DFT results

Bi3SbSeTe5 (Cm) / HSE06@PBE / calculated minimum direct band gap: 0.763 eV
Zr2SrPbO6 (Fm-3m) / LDA / calculated minimum direct band gap: 3.025 eV
MoWSe4 (P-3m1) / PBEsol / calculated minimum direct band gap: 1.306 eV; vs measured: MoWSe4 (alloy, P63/mmc): smallest direct gap = 1.6 eV (80 K, reflectance)
LiBiO2 (P4mm), +3% biaxial strain in the (100) plane / LDA / calculated minimum direct band gap: 1.516 eV
MgZn3O4 (P3m1), -2% uniaxial strain along [0001] / HSE06@PBE / calculated minimum direct band gap: 2.927 eV; vs measured: MgZn3O4 (alloy, P63mc): band gap = 3.83 eV (film, optical absorption)
SrHfO3 (strontium hafnate) (Imma), +0.5% uniaxial strain along [100] / HSE06@PBE / calculated minimum direct band gap: 5.959 eV; vs measured: SrHfO3 (Pnma): band gap = 6.1 eV (film, spectroscopic ellipsometry)
beta-silicon tetrabromide, +1.5% uniaxial strain along [001], other dimensions held / LDA / calculated minimum direct band gap: 3.778 eV
AlIn2Cu3O6 (C2/m) / PBEsol0 / calculated minimum direct band gap: 3.357 eV
Si2GeN4 (P1) / r2SCAN / calculated minimum direct band gap: 4.404 eV
SnSSe (P3m1), +1.6% biaxial strain in the (0001) plane, other dimensions held / r²SCANh / calculated minimum direct band gap: 1.585 eV
GaN (gallium nitride), free-standing 2D crystal / rSCAN / calculated minimum direct band gap: 2.903 eV
MoSeTe (P-6m2), +3.6% shear strain between [11-20] and [1-100] / HSE06@PBE / calculated minimum direct band gap: 1.086 eV
PbSb2Te4, sheet / LDA (VWN)+SOC / calculated minimum direct band gap: 0.663 eV
GaYN2 (P3m1) / PBE / calculated minimum direct band gap: 1.156 eV
β-NaFeO2-type magnesium silicon nitride, -0.8% biaxial strain in the (001) plane / PBE / calculated minimum direct band gap: 4.491 eV; vs measured: MgSiN2 (Pna21): smallest direct gap = 6.35 eV (film, optical transmittance)
Ba2HfO4 (I4/mmm) / TASK / calculated minimum direct band gap: 4.968 eV
SnSiS2Se2, sheet / PBEsol+SOC (remark: doubtful: the gap is so narrow that the bands may be crossed or inverted) / calculated minimum direct band gap: 0.640 eV
HfSc2MgO6 (P-3m1), on the lattice of MgAl2HfO6 / PBEsol / calculated minimum direct band gap: 3.310 eV
As2Te2Se (R3m) / HSE06@PBE / calculated minimum direct band gap: 0.373 eV
Na2SnWO6 (R-3) / r2SCAN / calculated minimum direct band gap: 3.584 eV
Ta2O5 (Pmm2), +2% biaxial strain in the (001) plane / PBE0@PBE / calculated minimum direct band gap: 4.899 eV; vs measured: unstrained Ta2O5 (Amm2): band gap = 4.0 eV (powder, diffuse reflectance)
Zn6S5Se (P-4m2), +4.5% uniaxial strain along [110] / r2SCAN / calculated minimum direct band gap: 2.407 eV
CO2 (carbon dioxide) (P3221), at 2.5 GPa / PBEsol / calculated minimum direct band gap: 6.330 eV
altaite (lead telluride) / WC / calculated minimum direct band gap: 0.742 eV; vs measured: smallest direct gap = 0.32 eV (rocksalt, 300 K, direct)